First-principles data

* ordered Sn0.5Ge0.5Se0.5S0.5 (space group Pm): r²SCAN+rVV10 volume 24 Å³/atom
* Bi3SbTe6 (space group Cm): rev-vdW-DF2 formation energy -0.2 eV/atom
* Ta (tantalum) (space group Im-3m), (001)-oriented surface, 6.6 Å film: DFT (PBE) work function 3.9 eV; vs lab value: work function = 4.15 eV (single crystal, (001) face)
* orthorhombic nickel germanide(001), 11.5 Å film: DFT (LDA) (remark: doubtful: it includes the strain energy of another functional's geometry) surface energy 1.9 J/m2
* CsCl-type rubidium bromide(110) (space group Pm-3m), 14.4 Å film: PET-OMAD-S (machine-learned potential) surface energy 0.2 J/m2
* FePt2Ni (space group P4/mmm), neutral Fe vacancy, 32-atom cell, from the pure elements: DFT (r2SCAN) (remark: doubtful: it includes the strain energy of another functional's geometry) formation energy 1.3 eV
* ordered In0.5Al0.5P0.5As0.5 (space group Pmm2): DFT (r2SCAN) calculated widest gap near the Fermi level 1.492 eV, calculated gap between filled and empty levels 1.492 eV
* ordered In0.25Ga0.75Se0.75S0.25 (space group P3m1): DFT (LDA) calculated widest gap near the Fermi level 0.557 eV, calculated gap between filled and empty levels 0.557 eV
* alpha-gallium oxide(0001) (space group R-3c), 6.8 Å film: PBE+D3(BJ) electron affinity 4.2 eV; vs lab value: Ga2O3 (C2/m): electron affinity = 4 eV
* Ga2AlAsSb2(010) (space group Imm2), 8.6 Å film: HSE06@PBE calculated band gap 1.3 eV
* Mo2SSe3 (space group Pmn21), sheet, 2 layers: rev-vdW-DF2 cleavage energy 0.4 J/m2
* Hf2Sn6PS15 (space group Cm), close pair: DFT (r2SCAN) interaction energy of the pair (negative for attraction) -0.169 eV
* Zn2C(001) (space group P42/mnm), 6.6 Å film: DFT (r2SCAN) mean distance to the nearest neighbour 1.953 Å, distance between the film's outermost nuclei 4.715 Å, shortest distance between two atoms 1.896 Å
* LiFe2ZnAs2 (space group Pmma), (110) surface, 3.8 Å film: vdW-DF (remark: doubtful) work function 4.2 eV
* Gd2O3 (gadolinium oxide) (space group Ia-3), point defect Y_Gd (site 2 of 2), 1 in 16: DFT (r2SCAN) net spin moment of the cell 105 μB, largest spin moment on one atom 6.853 μB
* ZrSnSe4 (space group P2/m), sheet, 3 layers: PBE+D3(BJ) mean distance to the nearest neighbour 2.695 Å, height between the outermost atoms 15.35 Å, mean spacing of the layers 6.068 Å
* cubic cadmium selenide(110) (space group F-43m), 8.6 Å film: DFT (PBE) surface energy 0.3 J/m2
* NiO (nickel oxide) (space group R-3m), point defect H_i (q = 0), 28-atom cell: PBEsol+U calculated widest gap near the Fermi level 2.130 eV, calculated gap between filled and empty levels 0.225 eV; vs lab value: undoped NiO (R-3m): band gap = 3.5 eV (4 K, optical reflectivity)
* YSc2N3 (space group P-3m1): PET-OMat-S (machine-learned potential) (remark: without LO-TO splitting) highest zone-center phonon frequency 606 cm-1
* filled skutterudite LaRu4P12: vdW-DF-C09 density of states within about 0.4 eV of the Fermi level 0.226 states/eV per atom
* ordered Sn0.5Ge0.5Se0.75Te0.25 (space group Pm), two-dimensional structure, 1 layer: GLLB-SC calculated band gap 1.2 eV
* PtPd3Ni2Si3 (space group Amm2), (010) surface, 10.6 Å film: PET-OMat-S (machine-learned potential) surface energy 1.7 J/m2
* W2Ag(010) (space group Fmmm), 6.6 Å film: DFT (PBE) work function 4.6 eV
* Ta2Nb4CN2 (space group C2): optB86b-vdW (remark: doubtful: it includes the strain energy of another functional's geometry) formation energy -0.9 eV/atom